Simulation summary

N8Pb3Si3 (P-6), +0.8% (0001) biaxial strain
functional: GW (G0W0@r2SCAN)
theoretical Eg (direct): 1.033 eV

Mg2PbTe4Zn (Pmm2), with the lattice vectors of HgMg2ZnTe4
functional: hybrid DFT (HSE06)
theoretical Eg (direct): 1.985 eV

Al3As4B2Sb (Cm)
functional: hybrid DFT (HSE06)
theoretical Eg (direct): 1.559 eV

cubic barium zirconate (Pm-3m), -3% biaxial strain parallel to (110), zero out-of-plane strain
functional: HISS
theoretical Eg (direct): 5.763 eV
hole effective mass (harmonic mean over directions): 1.156 m0
measured: unstrained BaZrO3 (cubic perovskite, Pm-3m): smallest direct gap 4.86 eV (UV-visible transmittance)

In7Te10 (R32), +1.5% (0001) biaxial strain
functional: mBEEF
theoretical Eg (direct): 1.391 eV

Na2FeC5N6H4O3 (Pnnm), -1% (001) biaxial strain
functional: DSH
theoretical Eg (direct): 6.100 eV
measured: unstrained Na2FeC5N6H4O3 (Pnnm): optical gap 2.45 eV (single crystal, along a, 100 K, polarized absorption)

Al3As3BSb (Amm2), uniaxial strain ε = -1% along [001]
functional: hybrid DFT (HSE06)
theoretical Eg (direct): 1.424 eV
elastic strain energy: 0.667 meV/atom
applied uniaxial stress (σ > 0 for tension): -0.966 GPa

Ba3Ga2O6 (I4/mmm), at 20 gigapascals
functional: hybrid DFT (HSE06)
theoretical Eg (direct): 3.379 eV